Calculated properties

| Crystal | Space group | Case | measured | Theory | Remark | Result |
|---|---|---|---|---|---|---|
| Ba2SnS4 | P21/c, No. 14 | (010) surface plane | - | r²SCAN | - | γ_surf 0.34 J/m² |
| Sr2Mg(CO3)3 | P31c, No. 159 | - | - | r²SCAN | - | density 3.41 g cm⁻³; ΔE vs. competing phases 28 meV/atom; E_coh 5.93 eV/atom |
| Nb3O | R-3c, No. 167 | - | - | r²SCAN | - | density 8.22 g cm⁻³; ΔE vs. competing phases 142 meV/atom; E_coh 6.50 eV/atom; density of states at the Fermi level 0.62 per eV per atom |
| Li2SiO3 | Cmc21 | - | - | HSE | - | calculated lowest direct bandgap 7.50 eV |
| wolframite-type iron tungstate | - | - | bulk modulus = 136 GPa (powder, high-pressure XRD to 20 GPa) | r²SCAN | - | B 162 GPa; shear modulus 44 GPa; modulus of elasticity 121 GPa |
| Mn3CoRh2As3 | Amm2, No. 38 | - | - | r²SCAN | - | shear modulus 54 GPa; modulus of elasticity 141 GPa |
| C54-titanium disilicide | - | (111) surface plane | TiSi2 (Fddd): work function = 3.95 eV | r²SCAN | - | work function 4.52 eV |
| BaVOF4 | Fdd2, No. 43 | - | - | the RPA on the spins' coupling (on r²SCAN+U's orbitals) | too small to rank the orders | E_AFM − E_FM (RPA) 0.0 meV per magnetic atom |
| Li2SnGeS4 | I-42m, No. 121 | - | - | r²SCAN | - | volume 20.4 Å3/atom |
| Ge2SeS | P21/m, No. 11 | - | - | r²SCAN+rVV10 | - | net magnetic moment μ 0.00 μB/atom |
| HfV3O9 | Ama2 | - | - | r²SCAN+U | - | bulk modulus 24 GPa |
| LiVHP3O10 | Pca21, No. 29 | - | - | r²SCAN+U+rVV10 | the magnetic order is undecided | net magnetic moment μ 0.12 μB/atom |
| vanadium aluminum carbide MAX phase | P63/mmc, No. 194 | - | density = 4.81 g/cm³ (polycrystal) | r²SCAN | - | density 4.95 g cm⁻³; ΔE vs. competing phases -36 meV/atom; E_coh 5.73 eV/atom; density of states at the Fermi level 0.59 per eV per atom |
| Bi2Ge3Se6 | R-3m, No. 166 | - | - | optB86b-vdW | - | density 6.61 g cm⁻³; ΔE vs. competing phases 11 meV/atom |
| MnCo4Ga5 | P4/mmm | - | - | r²SCAN | - | volume 12.1 Å3/atom |
| Ca2PF | R-3m | - | - | r²SCAN | - | E_form -2.22 eV/atom |
| Mg2Co5GeB2 | P4/mbm, No. 127 | - | - | r²SCAN | - | E_form -0.20 eV/atom |
| Ti3Ta2B6 | Cmmm | - | - | r²SCAN | - | volume 10.2 Å3/atom |
| RbTe4 | P21/c, No. 14 | - | - | diffusion Monte Carlo on cohesion (with LDA's fixed nodes) | - | E_coh (DMC) 2.471 eV/atom |
| SiTe (silicon monotelluride) | Cmc21, No. 36 | - | - | diffusion Monte Carlo on cohesion (with LDA's fixed nodes) | - | E_coh (DMC) 3.58 eV/atom |
| VTc2Ge | Fm-3m, No. 225 | - | - | r²SCAN | - | density 9.69 g cm⁻³; ΔE vs. competing phases -38 meV/atom; E_coh 5.64 eV/atom; density of states at the Fermi level 0.47 per eV per atom |
| Ni(NO3)2·2H2O | P21/c, No. 14 | - | - | r²SCAN+U+rVV10 | the magnetic order is undecided | maximum local magnetic moment 1.72 μ_B; net magnetization 0.172 T; lowest energy among non-FM spin configurations, referenced to FM 0.0 meV per magnetic atom |
| Ba2PbO3 | P-1, No. 2 | - | - | HSE | - | E_form -2.08 eV/atom |
| MgCuAs | P4/nmm, No. 129 | (111) surface plane | - | r²SCAN | - | E_vac − E_VBM 4.45 eV |